Computed values

EAM (force field) predicts that Cu4Au3 [No. 69] has a V/N of 14.2 Å³/atom.
SevenNet-0 (machine-learned potential) predicts that Ir2YB2 [No. 70] has a V/N of 14.8 Å³/atom. Experimentally, it has a volume of 14.40 Å³/atom (diffraction).
optB88-vdW predicts that cubic BAs [F-43m] has a V/N of 14.0 Å³/atom. In the lab, BAs (F-43m) shows a volume of 13.63 Å³/atom (diffraction).
PBEsol predicts that CuRu [No. 187] has a V/N of 12.6 Å³/atom.
r²SCAN gives ZnLi2Si [No. 194] a V/N of 15.6 Å³/atom. Experimentally, ZnLi2Si (P-3m1) has a volume of 16.06 Å³/atom (diffraction).
r²SCAN+D4 gives AuCa2O2Br [No. 166] a V/N of 19.6 Å³/atom.
PET-OMat-S (machine-learned potential) predicts that AuZn4Ga [P4/mmm] has a V/N of 16.2 Å³/atom.
OFR2 predicts that barium thioaluminate [No. 66] has a V/N of 24.9 Å³/atom.
PBEsol gives Sn2Au3Sb2 [No. 2] a V/N of 23.8 Å³/atom.
HSE06 predicts that Fe3Co2Ga [C2/m] has a V/N of 12.4 Å³/atom.
PBEsol gives MnWTa2 [No. 51] a V/N of 15.3 Å³/atom.
PBEsol gives Sr2Ba2PBr5 [No. 71] (remark: doubtful: two programs disagree under PBEsol) a V/N of 35.0 Å³/atom.
PBEsol gives RuCo2Ni3Cu2 [C2/m] a V/N of 11.0 Å³/atom.
rev-vdW-DF2 gives Ce6Ge3Br4Cl2 [No. 12] a V/N of 30.0 Å³/atom.
PBEsol gives ordered ZnSn0.5Ge0.5N2 [No. 31] a V/N of 12.3 Å³/atom.
SevenNet-0 (machine-learned potential) predicts that CsHF2 [C2/m] has a V/N of 24.3 Å³/atom.
PBEsol predicts that InCu3Au4 [No. 69] has a V/N of 15.4 Å³/atom.
HSE06 gives ordered ZnS0.25Se0.75 [No. 8] a V/N of 22.3 Å³/atom.
PBEsol predicts that ordered Y2Mg3Si0.5Ge1.5 [No. 1] has a V/N of 22.0 Å³/atom.
r²SCAN predicts that wurtzite mercury telluride has a V/N of 35.6 Å³/atom. As measured, HgTe (F-43m) has a volume of 34.01 Å³/atom (diffraction).
HSE06 predicts that Ta4GaTe2Se2S4 [Imm2] has a V/N of 22.8 Å³/atom.
HSE06 gives ordered Mg0.4Cd0.6Se0.4Te0.6 [No. 44] a V/N of 31.9 Å³/atom.
PBEsol predicts that scandium arsenate [No. 63] has a V/N of 12.8 Å³/atom.
r²SCAN+D3(BJ) predicts that ordered Hf0.5Zr0.5Ir2 [No. 216] has a V/N of 16.5 Å³/atom.
PBEsol predicts that Ta5Nb3N8 [Amm2] has a V/N of 10.4 Å³/atom.
SevenNet-0 (machine-learned potential) predicts that ordered Ta0.5Nb0.5O2F [No. 44] has a V/N of 15.8 Å³/atom.
optB88-vdW gives Pt3Co3Ti2 [No. 166] a V/N of 13.7 Å³/atom.
r²SCAN+SOC gives Nb12Ti2Ta [No. 87] a V/N of 17.9 Å³/atom.
r²SCAN predicts that PdTa8 [No. 139] has a V/N of 17.6 Å³/atom.
r²SCAN predicts that Co3WTi4 [No. 123] has a V/N of 13.7 Å³/atom.
PET-OMat-S (machine-learned potential) gives ordered Ga0.8Al0.2As0.1P0.1Sb0.8 [No. 8] a V/N of 28.5 Å³/atom.
PBEsol gives HfMgN2 [No. 156] a V/N of 12.4 Å³/atom.